PET-OMat-S (machine-learned potential) gives cobalt monoaluminide (P2₁3) a highest Γ-point phonon frequency of the simulation cell of 398.8 cm^-1. r2SCAN meta-GGA predicts that Rb₃K₃TeS₂Se₃ (R3) has an electron band mass of 0.40 m_0. HSEsol+SOC gives HfTaNbAu (F-43m) a cell volume per atom of 17.8 Å3/atom. r2SCAN meta-GGA predicts that MgSn₂S₂Se (Immm) (remark: doubtful: the gap is so narrow that the bands may be inverted) has a direction-averaged hole mass mh (harmonic mean) of 0.195 m_0. r2SCAN meta-GGA gives MgCdSi₂P₄ (I-4) (-2.4% biaxial strain parallel to (001)) a computed band gap Eg of 1.97 eV. rSCAN predicts that Ti₅Pd (P4/mmm) (remark: doubtful: it includes the strain energy of another functional's geometry) has a ΔHf of -0.18 eV per atom. OFR2 predicts that PtPdSi₄ (P4/mmm) (under 5 GPa pressure) has a cell volume per atom of 15.4 Å3/atom. PET-OMat-S (machine-learned potential) predicts that MgHg₃S₂Se₂ (Fmm2) (remark: without LO-TO splitting) has a highest phonon wavenumber at q = 0 (without LO–TO splitting) of 314 cm^-1. HSE06 hybrid DFT gives Sn₂C₉Si (P3m1) (remark: doubtful: this method may have relaxed the cell to another structure than the given one) a density of states within about 0.4 eV of the Fermi energy of 0.114 states/eV per atom. HSE06+D3 gives zirconium tungstate (P-3m1) a computed band gap Eg of 5.04 eV. As measured, ZrW2O8 (P213) has a band gap of 4.0 eV. r²SCAN+D3(BJ)-ATM gives AuGeAs (C2) a cell volume per atom of 21.4 Å3/atom. HSE06 hybrid DFT gives TiPSe (Immm) a density of states within about 0.2 eV of the Fermi energy of 0.118 states/eV per atom.